PBE run on orthorhombic RuAsP (Pmn2_1, No. 31) (remark: doubtful) finished: ⟨ε∞⟩ = 21.68, polarization-averaged long-wavelength refractive index = 4.656
PBE run on MgAgP (Pnma), +3% biaxial strain in the (001) plane finished: V/N = 18.3 Å³/atom
PET-OMat-S (machine-learned potential) run on tetragonal Ga5PAs4 (I-4, No. 82), -1.5% biaxial strain in the (001) plane finished: elastic strain energy = 3.484 meV/atom, ⟨σ∥⟩ (tension positive) = -1.642 GPa
PET-OMat-S (machine-learned potential) run on rhombohedral LaSbTi2O6 (R3, No. 146) finished: elastic stiffness c44 = 53.73 GPa, Voigt-Reuss-Hill Poisson ratio ν_VRH = 0.304, isotropic aggregate VP = 5.288 km/s, aggregate shear-wave velocity VS = 2.807 km/s, Debye temperature (elastic) = 398.4 K
PBEsol run on orthorhombic Hf2ZrNbO8 (Pmm2, No. 25) finished: density ρ = 8.608 g/cc, avg. NN distance rNN = 2.050 Å, lattice parameter a = 3.558 Å, unit-cell parameter b = 7.109 Å, unit cell dimension c = 5.103 Å, average of the 4 shortest interatomic distances from the Nb site = 2.031 Å
PBEsol+D3(BJ) run on zinc-blende CdS (F-43m) finished: V/N = 24.1 Å³/atom; vs lab value: volume = 24.81 Å³/atom (diffraction)
PBEsol run on tetragonal LaFe2P2 (I4/mmm, No. 139) finished: out-of-plane (c-axis) ρλ product = 7.849 10⁻¹⁶ Ω m²
r²SCAN run on monoclinic InAl3AsBi3 (Cm, No. 8) finished: V/N = 30.9 Å³/atom
PBE run on SiGe (P3m1), +3.6% uniaxial strain along [11-20] (remark: doubtful: so small a gap may close between the k-points) finished: calculated band gap = 0.02 eV; vs lab value: Si0.5Ge0.5 (alloy, amorphous): optical gap = 1.43 eV (film, hydrogenated a-Si,Ge:H, about 50 at.% Ge, magnetron sputtered, Tauc plot)
MACE-MPA-0 (machine-learned potential) run on tetragonal Hg2STe (P4/mmm, No. 123) finished: V/N = 25.7 Å³/atom
SevenNet-0 (machine-learned potential) run on trigonal In2NP (P3m1, No. 156) (remark: without LO-TO splitting) finished: highest optical phonon frequency at Γ = 408 1/cm
LDA run on orthorhombic Cu3PBi (Pmm2, No. 25) finished: electronic DOS in a window of about ±0.2 eV centered on the Fermi energy = 0.369 states/eV per atom
MACE-MPA-0 (machine-learned potential) run on YScIn2N4 (R-3m) finished: V/N = 13.1 Å³/atom
PBE+D3(BJ) run on trigonal Zn2NBr (P3m1, No. 156) finished: elastic stiffness c44 = 3.29 GPa, Voigt-Reuss-Hill Poisson ratio ν_VRH = 0.349
PBEsol run on orthorhombic InAgSe (Pmmm, No. 47), at 15 GPa finished: density ρ = 7.736 g/cc, avg. NN distance rNN = 2.531 Å, average of the 4 shortest interatomic distances from the Se site = 2.470 Å
PBE run on trigonal In3GaN4 (P3m1, No. 156), +0.8% uniaxial strain along [0001] finished: V/N = 15.1 Å³/atom
PET-OMat-S (machine-learned potential) run on rhombohedral In4NPSb2 (R3m, No. 160) finished: elastic stiffness c44 = 9.92 GPa, Voigt-Reuss-Hill Poisson ratio ν_VRH = 0.414, isotropic aggregate VP = 3.183 km/s, aggregate shear-wave velocity VS = 1.217 km/s, Debye temperature (elastic) = 134.8 K
PBE run on orthorhombic MnCu3 (Cmmm, No. 65) (remark: not the ground state) finished: net magnetization = 0.91 Bohr magnetons per atom
PBE+D3(BJ) run on hexagonal Ga2NP (P-6m2, No. 187) finished: formation enthalpy = 0.43 eV atom⁻¹
PBE run on orthorhombic Hg2SeTe (Pmc2_1, No. 26) (remark: doubtful: it includes the strain energy of another functional's geometry) finished: formation enthalpy = -0.16 eV atom⁻¹
PBE run on orthorhombic LaCoCu (Pnma, No. 62) finished: largest atomic spin magnetic moment = 0.000 μ_B
PBE run on Zr6MnTe2 (P-62m) finished: net magnetization = 0.17 Bohr magnetons per atom
PBEsol run on monoclinic Sr4RhTaO8 (C2/m, No. 12) finished: bulk modulus B0 = 139 GPa
RPBE run on tetragonal AgNiCu2 (P4mm, No. 99), on the lattice of CoNiCu2 (remark: doubtful) finished: electronic DOS in a window of about ±0.2 eV centered on the Fermi energy = 0.447 states/eV per atom
PBE run on tetragonal CaMnSO2 (P4/mmm, No. 123) finished: net magnetization = 0.00 Bohr magnetons per atom
PBEsol run on rhombohedral HgZnAsBr (R3m, No. 160), on the lattice of CdZnAsBr finished: electronic DOS in a window of about ±0.2 eV centered on the Fermi energy = 0.138 states/eV per atom
r²SCAN run on rhombohedral PbCdSeTe (R3m, No. 160) finished: V/N = 28.6 Å³/atom
r²SCAN run on orthorhombic Rb2PbO3 (Cmcm, No. 63) finished: formation enthalpy = -1.35 eV atom⁻¹
PBE run on LaScO3 (P-3m1) (remark: doubtful: the cell is unstable against strain in DFT) finished: elastic stiffness c11 = 153.6 GPa, elastic stiffness c12 = 178.7 GPa, elastic stiffness c13 = 89.18 GPa, elastic stiffness c33 = 149.8 GPa, elastic stiffness c44 = 53.97 GPa
LDA run on trigonal Al2NP (P3m1, No. 156) finished: bulk modulus B0 = 122 GPa
rVV10 run on Sn2SSe (Amm2), at 1 GPa finished: V/N = 26.1 Å³/atom
PET-OMat-S (machine-learned potential) run on monoclinic Nb3Ir3SnGeSi2 (Pm, No. 6) finished: formation enthalpy = -0.35 eV atom⁻¹